Calculated properties

DFT-PBEsol predicts that half-Heusler HfNiSi has a calculated band gap of 0.71 eV.
PBE0@PBE gives InAlP₂ (#160) (8 GPa) a calculated minimum direct band gap of 3.627 eV. Experimentally, Al0.5In0.5P (alloy, F-43m) has a smallest direct gap of 2.61 eV (film, 6e+17 carriers per cm³, p-type cladding layer in laser structure, photoreflectance).
DFT (LDA) predicts that Al2SeS (Pmn21) has a calculated minimum direct band gap of 1.635 eV.
DFT (LDA) gives TiSi₃O₈ (#160) (1.5 GPa) a mean atomic volume of 18.1 Å^3/atom.
DFT-PBEsol gives IrCu₃ (#139) a density of 13.06 g cm⁻³, an average nearest-neighbor distance of 2.574 angstrom, a lattice parameter along the a axis of 3.674 angstrom, a unit-cell edge length c of 7.210 angstrom and a mean Ir-site bond distance (CN = 12) of 2.582 angstrom.
DFT-r2SCAN predicts that TiNiGe₂ (#31) (under biaxial strain of -2.25% in the (001) plane, other dimensions fixed) has an average nearest-neighbor distance of 2.421 angstrom, a minimum distance from Ni to its nearest neighbors of 2.372 angstrom and a longest Ni–neighbour distance in the first coordination sphere of 2.617 angstrom.
DFT-PBE gives Mo₂Re₂ZnAl (#8) (under biaxial strain of +3.6% in the (100) plane) a mean atomic volume of 15.5 Å^3/atom.
RPBE gives MoCr₃O₈ (#6) a net magnetic moment μ of 0.61 μ_B/atom.
DFT-PBE predicts that Ruddlesden-Popper Ba2PbO4 (I4/mmm) has a calculated minimum direct band gap of 1.650 eV.
DFT-PBEsol gives BaPbHf₂O₆ (#123) (remark: doubtful) a hole eff. mass (directional harmonic avg.) of 1.496 m₀.
PET-OMat-S+D3(BJ) (machine-learned potential) predicts that Ba₂ZrTiO₆ (#225) (uniaxial strain ∥ [110]: +1.5%) has an elastic strain energy of 2.375 meV atom⁻¹ and a uniaxial stress (+ tensile, − compressive) of 3.644 GPa.
rev-vdW-DF2 predicts that Pb₂SSe (#166) (1 GPa) has a calculated band gap of 0.30 eV. As measured, PbS0.5Se0.5 (alloy, Fm-3m) at ambient pressure has a band gap of 0.33 eV (300 K).
DFT-PBE predicts that HfWN₂ (#187) has a mean atomic volume of 11.1 Å^3/atom.
DFT-PBEsol gives MgHf2O5 (Cmcm) (+1% biaxial strain in the (010) plane) (remark: doubtful) a hole eff. mass (directional harmonic avg.) of 1.043 m₀.
DFT-PBE gives 2H-CuInO2 (P63/mmc) (+2.4% biaxial strain in the (0001) plane) a (0001) out-of-plane strain of -1.461 %.
DFT-PBE predicts that fluorite TiO₂ (#225) has a ΔEf of -2.76 eV atom⁻¹. Experiment gives TiO2 (rutile, P42/mnm) a formation enthalpy of -944 kJ/mol (298 K).
rigid-ion Morse (force field) gives GeSiO₄ (#65) (under biaxial strain of +3% in the (001) plane) a mean atomic volume of 9.2 Å^3/atom.
GFN1-xTB (tight binding) gives Co₄GeSi₃ (#4) a mean atomic volume of 11.6 Å^3/atom.
DFT (LDA) gives NbMoS₂Se₂ (#156) (under biaxial strain of -3.6% in the (0001) plane) a calculated band gap of 0.00 eV.
DFT-PBEsol predicts that Cu₂InGaO₄ (#12) (remark: doubtful) has a hole eff. mass (directional harmonic avg.) of 2.736 m₀.
optB88-vdW predicts that a 2D sheet of InGaSe₂ (remark: doubtful) has an IP of 6.08 eV.
GFN1-xTB (tight binding) gives CoNi₂Si₆ (#71) (+2% axial strain along [100] at fixed cross-section) an elastic strain energy of 2.724 meV atom⁻¹ and a uniaxial stress (+ tensile, − compressive) of 2.850 GPa.
optB88-vdW predicts that FeCo₂Ni (#123) has a density of states within about 0.2 eV of the Fermi energy of 0.943 states/eV per atom, a mean Fermi velocity ⟨vF⟩ of 3.279 10⁵ m/s, a spin polarization near the Fermi level of -61.21 % and a largest atomic spin magnetic moment of 2.676 Bohr magnetons.
HSE06@PBE gives La₃AgGeS₇ (#173) a calculated minimum direct band gap of 3.582 eV. Experimentally, it has a band gap of 2.5 eV (hexagonal).